Bi2Pt2Pd [R-3m], +2% biaxial strain in the (0001) plane by SevenNet-0 (machine-learned potential) => V/N 22.4 A^3/atom
Hf2TaWS4Se4 [C2/m] by rVV10 => V/N 22.3 A^3/atom
FeInF6 [P-1] by DFT-PBEsol => V/N 14.2 A^3/atom
ordered SrS0.25Se0.75 [R-3m] by SevenNet-l3i5 (machine-learned potential) => V/N 30.4 A^3/atom
Ga2Al3Se8 [C2/m] by DFT-HSE06 => V/N 21.9 A^3/atom
Ni5Ti [Cmmm], -1% uniaxial strain along [001] by MACE-MPA-0 (machine-learned potential) => V/N 11.5 A^3/atom
ordered LaAl0.75Ga0.25O3 [P-1] by DFT-r2SCAN => V/N 11.1 A^3/atom
BaRaSe2 [R-3m] by HISS => V/N 37.9 A^3/atom
InHg2AuTe4 [I-42m] by DFT (LDA) => V/N 32.5 A^3/atom
Ga2In2N3Sb [Amm2] by DFT-r2SCAN => V/N 17.5 A^3/atom
NbVP2 [P-3m1] by DFT-HSE06 => V/N 14.3 A^3/atom
Mo2WS4Te2 [Cm] by r2SCAN+D3(BJ) => V/N 20.5 A^3/atom
TlGaMgSe2Te2 [C2] by DFT-r2SCAN => V/N 31.0 A^3/atom
RbC [Immm] by DFT-PBEsol => V/N 29.3 A^3/atom
ZnHgMgTe3 [Pmm2] by PET-OMat-S (machine-learned potential) => V/N 33.5 A^3/atom
ordered Al0.25Ga0.75Te [Pm-3m] by DFT (LDA) => V/N 24.0 A^3/atom
CuCo2Ti3 [P4/mmm], +1.5% biaxial strain in the (001) plane by DFT-r2SCAN => V/N 13.9 A^3/atom
AlGa2B3N2P4 [Cm], +0.75% biaxial strain in the (001) plane by DFT-PBEsol => V/N 13.2 A^3/atom
CoNaO2 [P4/nmm] by DFT-PBEsol (remark: not the ground state) => V/N 12.5 A^3/atom
Ga4In2As3Sb3 [P3m1] by PET-OMat-S+D3(BJ) (machine-learned potential) => V/N 27.7 A^3/atom
La3CdO [Pm-3m] by AM05 => V/N 25.2 A^3/atom
ordered CdSe0.25S0.75 [Amm2] by Stillinger-Weber (force field) => V/N 27.9 A^3/atom
VSe [P-6m2] by PBEsol+SOC => V/N 15.0 A^3/atom [measured: VSe (P63/mmc): volume = 16.59 Å³/atom (diffraction)]
Y8Si5C [I-4], -1.2% biaxial strain in the (001) plane by r2SCAN+SOC => V/N 22.9 A^3/atom